DFT results

NaLaNiWO₆ in P2₁/m was studied in r2SCAN+rVV10, where its largest spin moment on one atom equals 1.685 μB.
Within HSE06, Ta₅Ti₂C₇ in R3̄m is found to have a density of states within about 0.4 eV of the Fermi level of 0.234 states/eV per atom.
Rb2PdSe2 in Immm was studied in HSE06, where its calculated band gap equals 1.8 eV.
A (010) slab of V₅Pd in C2/m (d_slab = 9.1 Å) was studied in HSE06 (remark: doubtful: it includes the strain energy of another functional's geometry), where its surface energy equals 2.8 J/m².
Within r²SCAN, Br incorporated on the Se sublattice in Sc₄As₃Se in Pm3̄m (substitution level 1/4) is found to have a density of states within about 0.4 eV of the Fermi level of 0.271 states/eV per atom.
Within HSE06, a (110) slab of half-Heusler ScNiBi in F4̄3m (d_slab = 4.4 Å) is found to have a calculated band gap of 0.8 eV.
Within HSEsol, ScCu₄P₂ in R3̄m is found to have a calculated band gap of 0.0 eV.
Al₂SeS₂ in Cc was studied in GGA-PBEsol (remark: doubtful: it relaxed to a cell whose proportions differ from the given one's by over 8%), where its hole mass (harmonic mean over directions) equals 1.111 m_e and its energy of mixing from Al2S3 and Al2Se3 in the Imm2 structure equals 4.762 meV/atom.
Mo incorporated on the Ta sublattice in TaO in Pm3̄m (substitution level 1/12) was studied in r²SCAN, where its density of states within about 0.4 eV of the Fermi level equals 0.255 states/eV per atom, its spin polarisation near the Fermi level equals -5.05 %, its net spin moment of the cell equals 1.008 μB and its largest spin moment on one atom equals 0.735 μB.
Within vdW-DF-cx, a (112̄0)-oriented slab of Sr₂LaTe₃ (approx. thickness: 9 Å, orientation: {110} (parent cubic basis), substitution: Ca for outermost Sr) is found to have a density of states within about 0.2 eV of the Fermi level of 0.347 states/eV per atom.
A (100) slab of HfO₂ in P4₂/nmc (d_slab = 3.6 Å) was studied in r²SCAN, where its electron affinity equals 2.0 eV. As measured, HfO2 (phase not stated) has an electron affinity of 2.5 eV.
Within r²SCAN, a neutral missing Cu atom (site 2 of 3) in Cu₂GeTe₃ in Fdd2 (24 atoms per supercell, pure elements as reference) is found to have a defect formation energy of 0.4 eV.
Within r²SCAN, Al incorporated on the Si sublattice in Ba₂Ga₃Si in Fmmm (substitution level 1/4) is found to have a substitution energy of 0.5 eV.
A (100) slab of HfZrMo in I4mm (d_slab = 6.7 Å) was studied in HSEsol, where its calculated band gap equals 0.0 eV.
Within r2SCAN-L, a neutral missing Zr atom (site 1 of 3) in Zr₅TaZn₄ in P4/mmm (40 atoms per supercell, pure elements as reference) (remark: doubtful: it includes the strain energy of another functional's geometry) is found to have a defect formation energy of 2.0 eV.
Mn₆InGa₃Al₂ in Cm was studied in MACE-MPA-0 (machine-learned potential) (remark: doubtful: it relaxed to a cell whose proportions differ from the given one's by over 8%), where its bulk modulus equals 122 GPa.
A neutral missing In atom in ScIn₂N₃ in Immm (30 atoms per supercell, pure elements as reference) was studied in HSE06 (remark: doubtful: it includes the strain energy of another functional's geometry), where its defect formation energy equals 5.6 eV.
Ca6NiAs2 in P-62m was studied in GGA-PBEsol, where its elastic constant C33 equals 67.89 GPa, its elastic constant C44 equals 22.97 GPa, its Poisson's ratio (Hill average) equals 0.275, its longitudinal speed of sound in a polycrystal equals 4.701 km/s, its transverse speed of sound in a polycrystal equals 2.621 km/s and its elastic Debye temperature equals 294.4 K.
Within r²SCAN, vacancy-ordered double perovskite Rb2TeI6 in P4/mnc is found to have a lattice constant a of 8.100 Å and a lattice constant c of 12.32 Å. Measurements on it find a = 8.136, c = 11.81 Å.
Mg incorporated on the Al sublattice in fluorite-type AuAl₂ (substitution level 1/32) was studied in r2SCAN+SOC (remark: doubtful), where its density of states within about 0.4 eV of the Fermi level equals 0.310 states/eV per atom.
Within HSE06, a (0001) slab of MoPt₃Ni₃ in P6₃/m (d_slab = 4.3 Å) (remark: doubtful: it includes the strain energy of another functional's geometry) is found to have a surface energy of 1.9 J/m².
Sn substituting for Mg in CaMgIn in P4/nmm (1 in 16) was studied in GGA-PBEsol, where its density of states within about 0.4 eV of the Fermi level equals 0.499 states/eV per atom.
Within LDA, a (0001) slab of Ta₂MoCo₉ in P3̄m1 (d_slab = 18.6 Å) is found to have a work function of 4.9 eV.
Within r²SCAN, a neutral missing Cd atom in Pb₂CdSnTe₄ in P4mm (32-atom supercell) is found to have a mean outward shift of the defect site's first shell of neighbours of 0.145 Å and a largest shift of a host atom of 0.188 Å.